Formula & Space group & Functional & Calculated E$_g$ [eV] & observed \\
\hline
Bi$_3$SeBr$_7$ & P3m1 & HSE & 2.86 & - \\
V$_2$Si$_4$O$_{13}$ & P1 & HSE & 4.94 & - \\
Mo$_6$LiNa$_3$Se$_8$ & P$\bar{1}$ & r2SCANh & 1.84 & - \\
OsIrSbTeSeS & P2$_1$ & HSE & 0.77 & - \\
SnSrNaSe & F$\bar{4}$3m & HSE & 1.00 & - \\
AlIn$_2$P$_3$ & I$\bar{4}$m2 & HSE & 2.10 & - \\
CuSbS & Pnma & HSE & 0.62 & - \\
Al$_2$MgGeAs$_4$ & Pmn2$_1$ & HSE & 1.68 & - \\
Be$_8$CaC$_3$N$_2$ & P$\bar{3}$m1 & HSE & 1.53 & - \\
Si$_{15}$C$_{17}$ & P$\bar{4}$2m & HSE & 2.20 & - \\
Ir$_4$Ni$_2$Sr$_2$KSi$_4$As$_2$ & I4/mmm & r²SCAN & 0.00 & - \\
AlV$_2$TiB$_4$ & P6$_3$/mmc & r²SCAN & 0.00 & - \\
Cu$_2$SrO$_4$ & Cmmm & HSE & 2.49 & - \\
Cu$_{12}$K$_3$RbSe$_8$ & R$\bar{3}$m & DD-r2SCANH with spin-orbit coupling & 2.52 & - \\
KBa$_5$B$_3$O$_9$Te & I4/mcm & HSE & 2.26 & - \\
ZrRh3Au2 & R3m & r²SCAN & 0.00 & - \\
La3Cu3As4 & I-43d & HSE & 0.93 & - \\
Be$_4$CdTe$_5$ & I$\bar{4}$ & G0W0 with spin-orbit coupling & 3.05 & - \\
Li4WO5 & C2/c & HSE & 5.24 & Li4WO5 (P-1): band gap 4.12 eV (powder, UV-Vis diffuse reflectance) \\
Ti3O4 & I4/mmm & r²SCAN & 0.00 & - \\
Li2V6C11 & Fmmm & r²SCAN & 0.00 & - \\
Be$_{10}$Cd$_8$Mg$_2$Se$_{15}$S$_5$ & Pc & HSE & 3.14 & - \\
BaGe2Se5 & Fd-3m & r2SCAN+rVV10 & 1.76 & - \\
Be$_4$Si$_3$BC$_3$N & R3m & HSE06 with spin-orbit coupling & 1.35 & - \\